DFT results

PET-OMat-S (machine-learned potential) predicts that Ag$_4$Sn$_2$S$_2$Te$_3$Se [No. 1] has a V/N of 30 Å3/atom.
HSE06 gives MgZnCdHgSe$_4$ [No. 82] a wavenumber of the lowest-lying optical phonon at the Brillouin zone centre (negative if imaginary) of 41.81 cm⁻¹.
r2SCAN gives Ga$_3$AlPAs$_3$ [No. 25] (-0.75% uniaxial strain parallel to [010]) (remark: without LO-TO splitting) a highest optical phonon frequency at Γ of 420 cm⁻¹.
HISS predicts that AgO₃Se [P2₁/m] has a V/N of 12 Å3/atom.
PET-MAD-S 1.6+D3(BJ) (machine-learned potential) predicts that Ga3Al4Sb7 [R3m] has a ΔH$_f$ of -0.2 eV per atom.
HSE06 gives CdZn5S4Se2 [P3m1] a calculated E$_g$^dir of 1.845 eV.
r2SCAN+SOC gives BaCaZn$_2$Ge$_2$ [No. 164] a density of states N(E) averaged over approximately E$_F$ ± 0.2 eV of 0.169 states/eV per atom.
PBEsol+D3(BJ) predicts that GaAl$_4$As$_5$ [No. 119] has a V/N of 23 Å3/atom.
In experiments on BaMn2Bi2 (I4/mmm), the ordered moment is 3.83 μB (ThCr2Si2-type, single crystal, for Mn, 4 K, single-crystal neutron diffraction). HSE06 predicts that BaMn$_2$Bi$_2$ [No. 139] has a calculated E$_g$^dir of 0.912 eV and a largest atomic spin magnetic moment of 4.598 μB.
PBEsol gives AuGeSb [No. 198] a wavenumber of the lowest-lying optical phonon at the Brillouin zone centre (negative if imaginary) of 53.52 cm⁻¹.
HSE06 predicts that NiAuIn [No. 216] (remark: without LO-TO splitting) has a highest optical phonon frequency at Γ of 199 cm⁻¹.
rev-vdW-DF2 predicts that NaCd$_2$GaSe$_4$ [No. 121] has a calculated energy gap of 0.9 eV.
HSEsol gives Hf$_2$ZrTiN$_4$ [No. 156] a calculated energy gap of 0.0 eV.
r2SCAN gives VPd2Au [P4/mmm] (+1.5% uniaxial strain along [100]) a wavenumber of the lowest-lying optical phonon at the Brillouin zone centre (negative if imaginary) of 71.17 cm⁻¹.
r2SCAN gives SnGe [P63mc] a lattice parameter a of 4.325 angstrom, a lattice parameter c of 14.20 angstrom, a calculated density of 5.526 g cm⁻³ and an average nearest-neighbour interatomic distance of 2.649 angstrom.
In the lab, unstrained Zr3N4 (I-43d) shows a volume of 10.94 Å³/atom (diffraction). r2SCAN predicts that c-trizirconium tetranitride [No. 220] (under biaxial strain of +2% in the (001) plane) has a V/N of 11 Å3/atom.
r2SCAN gives RbK₂H₂F [#139] (-0.75% biaxial strain parallel to (001)) a strain perpendicular to the (001) plane of 0.278 %.
BEEF-vdW gives Sr$_2$CoO$_3$ [No. 71] (fixed Ca$_2$CoO$_3$ cell) a magnetic moment per atom of 0.2 μB/atom.
r2SCAN gives GaAl2N2P [P3m1] (-2.25% uniaxial strain along [11-20], other dimensions held) (remark: doubtful) an electrical resistivity at 300 K of 35 micro-ohm cm.
HSEsol predicts that Al$_3$BN$_2$P$_2$ [No. 115] has a calculated energy gap of 1.0 eV.
PBEsol predicts that B4 Ba2 Co1 Ir2 Rh1 [C222] (remark: doubtful: it relaxed to a cell whose proportions differ from the given one's by over 8%) has a ΔH$_f$ of -0.4 eV per atom.
MACE-MPA-0 (machine-learned potential) gives CoMnO$_3$ [No. 146] (fixed CoNbO$_3$ cell) (remark: without LO-TO splitting) a highest optical phonon frequency at Γ of 529 cm⁻¹.
r2SCAN gives IrPt [No. 51] (remark: doubtful) an average v$_F$ of 3.229 10⁵ m/s.
LDA predicts that Ti$_3$Mn$_2$Fe [No. 123] has a density of states N(E) averaged over approximately E$_F$ ± 0.2 eV of 0.904 states/eV per atom and a largest atomic spin magnetic moment of 0.000 μB.
PET-OMat-S (machine-learned potential) gives Pb$_3$SnSe$_2$S$_2$ [No. 12] a Hill shear modulus of 23.99 GPa, an E$_{VRH}$ of 61.73 GPa, a maximum phonon frequency at Γ (simulation cell) of 188.4 cm⁻¹, an alloy formation enthalpy from the C2/m parent compounds Pb$_3$SnS$_4$ and Pb$_3$SnSe$_4$ of 7.931 meV atom⁻¹, a VRH Poisson's ratio of 0.287 and a v$_L$ (polycrystal) of 3.352 km/s.
vdW-DF-cx predicts that GaBNP [No. 156] has a calculated E$_g$^dir of 0.476 eV.
SevenNet-l3i5 (machine-learned potential) gives NiCo2Pt [P4/mmm] a Hill shear modulus of 95.93 GPa, an E$_{VRH}$ of 252.1 GPa, an elastic modulus C$_{11}$ of 292.4 GPa, an elastic modulus C$_{12}$ of 198.0 GPa, an elastic modulus C$_{13}$ of 176.2 GPa and an elastic modulus C$_{33}$ of 353.2 GPa.
PET-OMAD-S+D3(BJ) (machine-learned potential) gives CdHg2ZnTe4 [Pm] a V/N of 31 Å3/atom.
SevenNet-0+D3(BJ) (machine-learned potential) predicts that Li$_2$H$_6$S$_3$O [No. 8] (remark: doubtful: the cell and its end members may not have kept one structure) has an alloy formation enthalpy from the C2/m parent compounds LiH$_3$O$_2$ and LiH$_3$S$_2$ of 68.53 meV atom⁻¹.
rVV10 predicts that NbCdBr$_4$ [No. 12] (remark: doubtful: it relaxed to a cell whose proportions differ from the given one's by over 8%; without LO-TO splitting) has a highest optical phonon frequency at Γ of 237 cm⁻¹.
SOGGA gives Y2B [R-3m] a calculated energy gap of 0.0 eV.
PBEsol predicts that antiperovskite Ca$_3$SnO (+1.5% biaxial strain parallel to (111), zero out-of-plane strain) has a calculated energy gap of 0.0 eV.